Ag5(SeO4)F2 in Amm2, orthorhombic by r2SCAN meta-GGA -> Drude plasma frequency 2.76 eV, RMS Fermi velocity 7.84 ×10⁵ m/s, interconnect figure of merit ρλ 50.9 ×10⁻¹⁶ Ω m², ω_p,min 1.67 eV, largest principal value of ω_p 3.39 eV, ρλ product along the best axis 35.6 ×10⁻¹⁶ Ω m²
LaAgTiO4 in P4/nmm, tetragonal by r2SCAN meta-GGA -> conduction-band density-of-states effective mass 0.80 m_0, CB effective density of states at room temperature 1.8e+19 cm⁻³, energy separation to the next conduction band 0.67 eV, hole eff. mass 1.5 m_0, valence band DOS mass 5.4 m_0, effective density of states for holes at room temperature 3.2e+20 cm⁻³
TaRu2Zn in P4/mmm by r2SCAN meta-GGA -> main component V_zz of the EFG tensor at Ta -7.55 ×10²¹ V/m², asymmetry parameter of the electric field gradient at Ta 0.00, absolute value of the nuclear quadrupole coupling constant of tantalum 578 MHz, highest pure quadrupole resonance frequency of tantalum 124 MHz, main component V_zz of the EFG tensor at Ru -6.59 ×10²¹ V/m², asymmetry parameter of the electric field gradient at Ru 0.38
Rb2MnH6 in Fm-3m by HSE06 hybrid DFT -> computed minimum direct band gap 4.55 eV
BaPdThTe3 in Cmcm, orthorhombic by r2SCAN+rVV10 -> 5p orbital population per Ba atom (occupied states) 6.0, band center ε_5p − E_VBM of occupied Ba states -13.92 eV, 4d orbital population per Pd atom (occupied states) 9.5, band center ε_4d − E_VBM of occupied Pd states -2.29 eV, 6d orbital population per Th atom (occupied states) 2.6, 5f orbital population per Th atom (occupied states) 0.6
ordered Zr0.75Ti0.25O2 in I-42m, tetragonal by r2SCAN shifted to the HSE06 gap -> long-wavelength limit of the optical refractive index n_∞ 2.18, optical permittivity ε_opt 4.77, 589 nm refractive index 2.23, optical anisotropy Δn in the long-wavelength limit 0.111, Δn(589 nm) 0.122, Abbe no. 36
CaAg8 in I4/mmm, tetragonal by r2SCAN meta-GGA -> DOS at E_F 0.37 per eV per atom
Na2SrCoV2O8 in P2_1/c, monoclinic by r2SCAN+U -> conduction-band effective mass 3.40 m_0
Ca6PdGe2 in P-62m by r2SCAN meta-GGA -> ρ × λ (worst axis) 52.5 ×10⁻¹⁶ Ω m², transport spin polarization 0.0 %
CuGaW2O8 in C2/c, monoclinic by r2SCAN meta-GGA -> average Bader volume per Cu atom 9.9 Å3, average Bader volume per Ga atom 7.0 Å3, average Bader volume per W atom 9.0 Å3, average Bader volume per O atom 11.7 Å3
Ba6Pd2Ge in Fmmm, orthorhombic by r2SCAN+rVV10 -> average Bader charge of Ba 0.82 e, average Bader charge of Pd -1.56 e, average Bader charge of Ge -1.79 e
Mg2SiO4 in P-3m1 by r2SCAN meta-GGA -> Pugh ratio (K/G) 1.69, speed of longitudinal sound waves 8.37 km s⁻¹, transverse sound velocity 4.82 km s⁻¹, Debye sound velocity v_D 5.35 km s⁻¹, characteristic Debye temperature Θ 729 K, minimum phonon thermal conductivity 2.1 W/m·K; vs experiment: Mg2SiO4 (Pnma): mean speed of sound 5.553 km/s (measured elastic constants); Mg2SiO4 (forsterite, Pnma): longitudinal speed of sound 8.57 km/s (298 K, Voigt-Reuss-Hill average), Debye temperature 768 K (calorimetric, low-temperature heat capacity); Mg2SiO4 (olivine, Pnma): transverse speed of sound 5.015 km/s (single crystal, 298 K, Hill average from single-crystal elastic constants, ultrasonic pulse)